First-principles data

DFT-PBEsol gives W2TaSi2C5 (P3m1) a lowest zone-center optical phonon frequency (negative if imaginary) of 45.52 cm^-1.
DFT (LDA) predicts that As1 Ge1 P1 Zn1 (R3m, rhombohedral) has a calculated band-gap energy of 0.0 eV.
r2SCAN+D4 gives Ba1 Cd1 O1 Se1 (P6_3mc, hexagonal) (-0.75% biaxial strain in the (0001) plane) a low-frequency dielectric constant of 11.
MACE-MPA-0 (machine-learned potential) predicts that Ti4CuAl5 (P-6m2) has a formation enthalpy of -0.3 eV atom⁻¹.
DFT-r2SCAN predicts that AlTaO4 (aluminum tantalate) (C2/c, monoclinic) (remark: doubtful) has a low-frequency dielectric constant of 21.
PET-MAD-S 1.6 (machine-learned potential) gives Br3 Fr2 I2 K3 (C2/m, monoclinic) a bulk modulus B of 9 GPa.
r2SCAN+D3(BJ) gives Cu3 S1 Se2 Ta1 Te1 (Cm, monoclinic) a calculated band-gap energy of 1.6 eV.
DFT-PBEsol gives Hf2B3C (Imm2) (on the lattice of Y2B3C) a lowest zone-center optical phonon frequency (negative if imaginary) of 67.36 cm^-1.
In the lab, Ag3PS4 (Pmn21) shows a = 7.638, b = 6.853, c = 6.498 Å (single crystal, 296 K, single-crystal XRD, on the paper's own axes). DFT-r2SCAN gives Ag3PS4 (silver thiophosphate) (Pmn2_1, orthorhombic) (+0.5% biaxial strain in the (100) plane) a lattice parameter a of 7.594 angstrom, a cell parameter along the b axis of 6.944 angstrom, a lattice parameter c of 6.543 angstrom, a density of 4.648 g/cm3, a mean nearest-neighbour distance of 2.238 angstrom and a shortest S–neighbor distance in the first coordination shell of 2.048 angstrom.
DFT-PBEsol gives Be1 S1 Te3 Zn3 (R3m, rhombohedral) an effective mass of electrons of 0.24 m0.
DFT-r2SCAN predicts that Al4 As4 In1 Sb1 (R3m, rhombohedral) (+1% biaxial strain in the (11-20) plane, other dimensions held) has an energy relative to the unstrained structure of 2.518 meV atom⁻¹ and an average in-plane stress (tensile positive) of 1.566 GPa.
DFT-HSE06 predicts that Sc4AsSb2Bi (P2/m) (-3.6% biaxial strain in the (001) plane) has a cell volume per atom of 23 Å³ per atom.
optB86b-vdW predicts that InCdVBr6 (P312) has a mean density of states in a window of roughly ±0.2 eV centred on EF of 0.643 states/eV per atom, a spin polarization ratio near the Fermi energy of 85.38 % and a maximum spin magnetic moment on a single atom of 2.102 μ_B.
As measured, unstrained WSnO4 (Pnna) has a highest zone-centre phonon of 778 cm⁻¹ (powder, micro-Raman spectroscopy). DFT-PBEsol predicts that WSnO4 (Pnna) (+1.5% biaxial strain in the (001) plane, other dimensions held) (remark: without LO-TO splitting) has a highest phonon wavenumber at q = 0 (without LO–TO splitting) of 946 cm^-1.
SevenNet-l3i5 (machine-learned potential) gives Mg4HgZnTe6 (P3m1) a formation enthalpy of -0.7 eV atom⁻¹.
optB86b-vdW gives Ga2 In2 S1 Se3 (Pm, monoclinic) (remark: doubtful: it includes the strain energy of another functional's geometry) a formation enthalpy of -0.5 eV atom⁻¹.
Measurements on NiSi (Pmmn) find a = 3.027 Å (powder XRD, on the paper's own axes). Measurements on NiSi (Pnma) find a density of 5.92 g/cm³. DFT-PBEsol gives NiSi (nickel monosilicide) (Pmmn, orthorhombic) a lattice parameter a of 2.956 angstrom, a cell parameter along the b axis of 3.272 angstrom, a lattice parameter c of 4.673 angstrom, a density of 6.377 g/cm3 and a mean nearest-neighbour distance of 2.332 angstrom.
r2SCAN+D4 predicts that ordered Ga0.2Al0.8As (Imm2, orthorhombic) (remark: doubtful) has an effective mass of electrons of 0.32 m0.
DFT-r2SCAN gives C2 Ga2 Hf1 V3 (P3m1, trigonal) (on the lattice of HfV3Al2C2) a phonon resistivity ρph perpendicular to c at T = 300 K of 31.07 μΩ cm, a c-axis resistivity due to electron-phonon scattering at 300 K of 60.48 μΩ cm, a dimensionless electron–phonon coupling λel-ph of 0.331 and a mean free path le of conduction electrons at 300 K of 5.303 nm.
MVS gives Ga3AlNAs3 (Pmm2) a mean density of states in a window of roughly ±0.2 eV centred on EF of 0.011 states/eV per atom.
r2SCANh gives SrAl2S4 (strontium thioaluminate) (I422, tetragonal) a calculated minimum vertical band gap of 5.048 eV.
B3PW91 gives ordered AlP0.2Sb0.8 (I-4, tetragonal) (on the lattice of Ga5PSb4) a calculated band-gap energy of 2.2 eV.
DFT-PBEsol predicts that Nb6GaBi (Pm-3) has a mean density of states in a window of roughly ±0.2 eV centred on EF of 1.377 states/eV per atom.
PET-OMAD-S (machine-learned potential) gives Hf1 P2 V3 (I4mm, tetragonal) (-1.5% biaxial strain in the (110) plane) an energy relative to the unstrained structure of 8.708 meV atom⁻¹ and an average in-plane stress (tensile positive) of -7.011 GPa.